According to PET-OMAD-S (machine-learned potential), NiGaZn2 in P4/mmm, no. 123 has an average volume per atom of 13.6 Å3/atom.
According to EAM (force field), Fe3Co3Pd2Ni4 in Cm, no. 8 (uniaxially strained by +3.6% along [100]) has an average volume per atom of 12.0 Å3/atom.
According to DFT-PBE, Sn3SiGe4 in P3m1, no. 156 has an average volume per atom of 27.9 Å3/atom.
According to DFT-PBEsol, HgMgSe2 in P3m1, no. 156 (ordering with P3m1 symmetry, 12% of pairs unlike) has an average volume per atom of 27.6 Å3/atom.
At the MS2 level, cubic PbZrO3 in Pm-3m shows an average volume per atom of 14.2 Å3/atom. Experiment gives PbZrO3 (Pbam) a volume of 14.25 Å³/atom (300 K, diffraction).
At the DFT-PBE level, BaMoO3 in Pm-3m (at 20 GPa) shows an average volume per atom of 12.2 Å3/atom.
At the PET-OMat-S+D3(BJ) (machine-learned potential) level, Cd4SeTe3 in Pmm2 (-3% biaxial strain in the (100) plane) shows an average volume per atom of 32.1 Å3/atom.
According to DFT-PBEsol, Sn5ZnO6 in P-3m1 has an average volume per atom of 14.7 Å3/atom.
At the DFT-PBEsol level, TaNbSi2 in R-3m, no. 166 (at 20 gigapascals) shows an average volume per atom of 15.0 Å3/atom.
At the DFT-r2SCAN level, W3Mo2 in C2/m (-1.6% biaxial strain in the (001) plane) shows an average volume per atom of 15.6 Å3/atom.
At the DFT-PBEsol level, Fe2Co3Ni3 in P-4m2, no. 115 shows an average volume per atom of 10.6 Å3/atom.
According to LAK, NbP in I41md, no. 109 (at 7.5 gigapascals) has an average volume per atom of 15.7 Å3/atom.
According to DFT-r2SCAN, SnGeSi in Imm2, no. 44 (-0.8% isotropic strain within the (100) plane) has an average volume per atom of 25.1 Å3/atom.
According to DFT-PBEsol, Pb3Sn2S2Se3 in R3m, no. 160 (-3% isotropic strain within the (001) plane) has an average volume per atom of 25.7 Å3/atom.
According to MACE-MPA-0 (machine-learned potential), AlSb in Immm, no. 71 has an average volume per atom of 23.2 Å3/atom. Measurements on AlSb (F-43m) find a volume of 28.86 Å³/atom (diffraction).
At the MACE-MPA-0 (machine-learned potential) level, SrAgAs in P63/mmc, no. 194 (uniaxially strained by +1.2% along [1-100]) shows an average volume per atom of 25.6 Å3/atom. As measured, unstrained SrAgAs (P63/mmc) has a volume of 24.55 Å³/atom (diffraction).
At the SevenNet-l3i5 (machine-learned potential) level, WNbCuAl5 in P4/mmm, no. 123 shows an average volume per atom of 15.1 Å3/atom.
At the DFT-PBE level, GeSiN2O in Cc shows an average volume per atom of 13.2 Å3/atom.
According to DFT (LDA), NbMo in Pm-3m, no. 221 has an average volume per atom of 15.9 Å3/atom.
At the r²SCAN+D3(BJ) level, W3MoS4Te4 in P3m1, no. 156 shows an average volume per atom of 21.2 Å3/atom.
At the SevenNet-0 (machine-learned potential) level, BaPbZr2O6 in Pmm2, no. 25 (uniaxially strained by -1% along [010]) shows an average volume per atom of 15.3 Å3/atom.
At the DFT-r2SCAN level, Pb3HfTi2O9 in Cmmm shows an average volume per atom of 12.9 Å3/atom.
According to MACE-MPA-0 (machine-learned potential), Ti3GeO8 in Cmmm, no. 65 (-1.2% isotropic strain within the (010) plane) has an average volume per atom of 10.2 Å3/atom.
According to DFT-PBEsol, BiP6 in C2/m has an average volume per atom of 18.4 Å3/atom.